DFT results

| Formula | Symmetry | System | Theory | Work function Φ [eV] | experiment |
|---|---|---|---|---|---|
| monoclinic HfZrAs2Br2 | P2/m | nanosheet, 2 layers | DFT (LDA) | 5.10 | - |
| 2H-TaS2 | P63/mmc | sheet, 2 layers | PBE+D3(BJ) | 5.93 | TaS2 (P63/mmc): work function = 5.6 eV |